How well do first-principles methods describe Mn4SiO4(TeO3)Cl2 (P21/m)?

Volume. In the lab it is 14.83 Å³/atom (293 K, diffraction). Calculations give 14.64 Å³/atom with r2SCAN+U+rVV10.